## Mg$_{3}$NbIr$_{4}$ [Cmmm]
r2SCAN results
mean atomic volume: 15.1 Å^3/atom

## Hf$_{2}$Fe$_{6}$B [Fm$\bar{3}$m]
vdW-DF2 results
mean atomic volume: 12.8 Å^3/atom

## HfWS$_{2}$Te$_{2}$ [P3m1]
r²SCAN+rVV10 results
mean atomic volume: 23.8 Å^3/atom

## Rb$_{3}$KCa$_{2}$Pb$_{2}$ [Pm]
r2SCAN results
mean atomic volume: 52.1 Å^3/atom

## oxygen [P4$_{1}$2$_{1}$2], under 2 GPa pressure
SCAN+rVV10 results
mean atomic volume: 13.7 Å^3/atom

## bismuth oxide fluoride [R$\bar{3}$m]
r²SCAN+D3(BJ) results
mean atomic volume: 15.3 Å^3/atom
measured: BiOF (P4/nmm): volume = 14.57 Å³/atom (diffraction)

## ZrIrCo4 [F-43m], +1% uniaxial strain along [001]
PET-OMat-S (machine-learned potential) results
mean atomic volume: 13.0 Å^3/atom

## Hf$_{2}$Co$_{2}$Ag [P4/mbm]
r2SCAN results
mean atomic volume: 15.8 Å^3/atom

## Rb$_{3}$CoH$_{6}$ [Fm$\bar{3}$m]
LDA results
mean atomic volume: 14.1 Å^3/atom

## Ba1 Bi2 Ge1 [Cmcm, orthorhombic]
PBEsol results
mean atomic volume: 30.8 Å^3/atom

## InGa$_{3}$BBi$_{5}$ [R3m]
PET-MAD-S 1.6 (machine-learned potential) results
mean atomic volume: 31.0 Å^3/atom

## InAl$_{3}$PAs$_{3}$ [Pmm2], under uniaxial strain of -2.4% in the [001] direction
r2SCAN results
mean atomic volume: 23.3 Å^3/atom

## Nb$_{3}$Cr [C2/m]
HSE06 results
mean atomic volume: 16.3 Å^3/atom

## HfMoWN$_{3}$ [Imm2], under 7.5 GPa pressure
PET-OMat-S (machine-learned potential) results
mean atomic volume: 11.0 Å^3/atom

## Ag$_{3}$NbP$_{2}$Cl$_{2}$ [Fmm2]
LDA results
mean atomic volume: 18.1 Å^3/atom

## HfTiRhCu$_{3}$ [P4mm]
SevenNet-l3i5 (machine-learned potential) results
mean atomic volume: 14.6 Å^3/atom